[DFT-HSE06] Au1 Sn1 Y1 in P63mc: volume = 23.4 Å³ per atom; vs measured: volume = 22.87 Å³/atom (diffraction)
[AM05] C15 NbCr2, +1.5% biaxial strain parallel to (001): volume = 13.6 Å³ per atom; vs measured: unstrained NbCr2 (Fd-3m): volume = 14.13 Å³/atom (diffraction)
[DFT-PBEsol] Ge1 S2 in I-42d: volume = 23.4 Å³ per atom; vs measured: volume = 22.88 Å³/atom (diffraction)
[DFT-PBEsol] MgCd3S4 in P3m1, -1.5% uniaxial strain along [0001]: volume = 24.0 Å³ per atom
[DFT-PBEsol] Ge5Si in P3m1: volume = 22.3 Å³ per atom
[PET-OMat-S (machine-learned potential)] Ca2 Ge1 O6 Ti1 in Fm-3m: volume = 11.3 Å³ per atom
[DFT-r2SCAN] CoO in R3m: volume = 11.5 Å³ per atom; vs measured: CoO (Fm-3m): volume = 9.65 Å³/atom (diffraction)
[r²SCAN+D3(BJ)] Li1 S8 in C2/m: volume = 20.6 Å³ per atom